Simulation summary

Within PBEsol, cubic MgCs$_{2}$GeCl$_{6}$ (Fm$\bar{3}$m, No. 225) is found to have an incompressibility of 33 GPa.

tetragonal GaCuMg$_{4}$ (I422, No. 97) was studied in LDA (VWN), where its calculated energy gap equals 0.00 eV.

Within PET-OMat-S (machine-learned potential), hexagonal RuW$_{2}$N (P$\bar{6}$m2, No. 187) is found to have a lowest zone-center optical phonon frequency (negative if imaginary) of 96.18 cm-1.

monoclinic Zr$_{3}$S$_{4}$Se$_{2}$ (C2/m, No. 12) was studied in rVV10 (remark: without LO-TO splitting), where its top zone-centre optical mode equals 304 cm-1.

Within HSE06, orthorhombic Pd$_{3}$Nb$_{2}$ (Immm, No. 71) is found to have a D(E) averaged from about 0.2 eV below to about 0.2 eV above E$_{F}$ of 0.571 states/eV per atom.

MgGeN2 (R3m) was studied in PBEsol on HSE06 bands+SOC, where its 300 K electron mobility averaged over x, y and z equals 901.4 cm2/V·s, its electron mobility in the ab plane at room temperature equals 1000 cm2/V·s, its μ$_{n}$ (∥ c, T = 300 K) equals 703.2 cm2/V·s, its average electron mobility in the strained plane at room temperature equals 851.8 cm2/V·s and its electron mobility perpendicular to the strained plane at room temperature equals 1000 cm2/V·s.

ilmenite-type ZnSiO$_{3}$ (external pressure of 10 GPa) was studied in r²SCAN+D3(BJ), where its calculated min. direct gap equals 5.508 eV.

hexagonal YTeH (P6$_{3}$/mmc, No. 194) was studied in PET-OMat-S (machine-learned potential), where its C$_{44}$ equals 56.03 GPa, its Hill-averaged Poisson ratio equals 0.145, its longitudinal wave velocity of the polycrystalline aggregate equals 4.454 km s⁻¹, its transverse sound velocity v$_{t}$ of the polycrystalline aggregate equals 2.870 km s⁻¹ and its Debye temperature from elastic constants equals 346.4 K.

Zn5SSe4 (I-4m2) was studied in r²SCAN+D3(BJ)-ATM, where its enthalpy of formation equals -0.87 eV/atom.

Within PET-OMat-S (machine-learned potential), trigonal Rh$_{2}$MgCaGe$_{2}$ (P$\bar{3}$m1, No. 164) (remark: without LO-TO splitting) is found to have a top zone-centre optical mode of 318 cm-1.

Within r2SCAN, rhombohedral ordered In$_{0.6}$Ga$_{0.4}$As (R3m, No. 160) (remark: doubtful: the gap is so narrow that the bands may be crossed or inverted) is found to have a calculated min. direct gap of 0.067 eV.

hexagonal CdKSb (P6$_{3}$/mmc, No. 194) was studied in PBEsol (remark: doubtful: the gap is so narrow that the bands may be crossed or inverted), where its calculated energy gap equals 0.14 eV.

tetragonal InBa$_{2}$O$_{3}$F (P4/nmm, No. 129) was studied in DD-PBE0, where its calculated energy gap equals 4.66 eV. In experiments on it, the band gap is 4.28 eV (powder, diffuse reflectance).

Within PBEsol, CrFeF6 (R-3) (remark: not the ground state) is found to have an atomic volume of 12.7 A^3/atom.

tetragonal Ru$_{2}$HfAs$_{2}$ (I4/mmm, No. 139) (in the unit cell of HfRu$_{2}$P$_{2}$) was studied in r2SCAN, where its D(E) averaged from about 0.2 eV below to about 0.2 eV above E$_{F}$ equals 0.322 states/eV per atom.

trigonal Al$_{2}$In$_{4}$PAs$_{5}$ (P3m1, No. 156) was studied in PBEsol (remark: doubtful: the gap is so narrow that the bands may be inverted), where its hole conductivity effective mass (directional harmonic mean) equals 0.071 m_0.

Within HSE12, C15 Cr$_{2}$Ti (shear strain of +2.25% between the [001] and [110] directions) is found to have a D(E) averaged from about 0.2 eV below to about 0.2 eV above E$_{F}$ of 0.288 states/eV per atom, a strain energy of 2.032 meV/atom and a τ$_{shear}$ of 2.294 GPa.

trigonal ordered Mg$_{0.5}$Zn$_{0.5}$O (P$\bar{3}$m1, No. 164) (uniaxial strain ∥ [0001]: +0.5%) was studied in r2SCAN, where its mean transverse normal strain equals -0.115 %.

Within HSE06, cubic Ru$_{2}$ZrSc (Fm$\bar{3}$m, No. 225) is found to have a D(E) averaged from about 0.2 eV below to about 0.2 eV above E$_{F}$ of 0.339 states/eV per atom and a mean magnitude of the group velocity on the Fermi surface of 8.538 10⁵ m/s.

Within r2SCAN, cubic Cu$_{4}$ZrLi (F$\bar{4}$3m, No. 216) is found to have an enthalpy of formation of -0.11 eV/atom.

Within SevenNet-0 (machine-learned potential), orthorhombic ordered Si$_{0.75}$Ge$_{0.25}$O$_{2}$ (Pmmm, No. 47) is found to have an enthalpy of formation of -2.37 eV/atom.

Within r2SCAN, Sr3V2O8 (R-3m) (+3% biaxial strain in the (10-10) plane) is found to have an a of 5.536 Å, a unit-cell parameter c of 20.73 Å, a density ρ of 4.341 g/cc, an average distance from each atom to its closest neighbor of 1.901 Å, a shortest bond length from V to its first coordination sphere of 1.703 Å and a first-shell V bond distance (max.) of 1.721 Å. Measurements on unstrained Sr3V2O8 (R-3m) find a = 5.621, c = 20.1 Å (diffraction).

Within PBEsol, tetragonal InCu$_{2}$ (I4/mmm, No. 139) is found to have an enthalpy of formation of 0.04 eV/atom. In experiments on InCu2 (η, P63/mmc), the formation enthalpy is -24 kJ/mol.

Within PBEsol, hexagonal AuLiBa$_{2}$As$_{2}$ (P$\bar{6}$m2, No. 187) (biaxially strained by -1% in the (10$\bar{1}$0) plane) (remark: without LO-TO splitting) is found to have a top zone-centre optical mode of 362 cm-1.

tetragonal Pb$_{2}$Co$_{2}$Sr (I4/mmm, No. 139) was studied in HSE06, where its incompressibility equals 67 GPa.

monoclinic ordered In$_{0.5}$Ga$_{0.25}$Al$_{0.25}$Se (C2, No. 5) (biaxially strained by +4.5% in the (001) plane) was studied in PBEsol (remark: doubtful: two programs disagree under PBEsol), where its atomic volume equals 28.3 A^3/atom.

orthorhombic InTlS (Cmcm, No. 63) (biaxially strained by -1.6% in the (001) plane) was studied in r2SCAN, where its a equals 3.899 Å, its unit cell dimension b equals 13.69 Å, its unit-cell parameter c equals 6.212 Å, its density ρ equals 7.037 g/cc, its average distance from each atom to its closest neighbor equals 2.748 Å and its shortest bond length from S to its first coordination sphere equals 2.584 Å.

Within r2SCAN, AlYGaSn (Pmmm) is found to have a mean magnitude of the group velocity on the Fermi surface of 7.436 10⁵ m/s, a direction-averaged Drude plasma frequency of 5.879 eV and a direction-averaged resistivity scaling figure of merit (ρ$_{0λ}$) of 14.66 10⁻¹⁶ Ω m².

Within revM11, tetragonal ordered Mg$_{0.25}$Cd$_{0.5}$Zn$_{0.25}$Se (P$\bar{4}$2m, No. 111) is found to have a calculated energy gap of 6.38 eV.

Within r²SCAN+D3(BJ), tetragonal VRb$_{2}$F$_{4}$ (I4/mmm, No. 139) (biaxially strained by +1% in the (001) plane) is found to have an atomic volume of 17.1 A^3/atom.

Within AM05, pyrite-type ZnO$_{2}$ (biaxially strained by +3% in the (001) plane) (remark: without LO-TO splitting) is found to have a top zone-centre optical mode of 855 cm-1.

Within PBEsol, monoclinic ordered Cu$_{2}$ZnSiSe$_{3.5}$S$_{0.5}$ (Pm, No. 6) (remark: doubtful) is found to have an ε$_{s}$ of 11.4.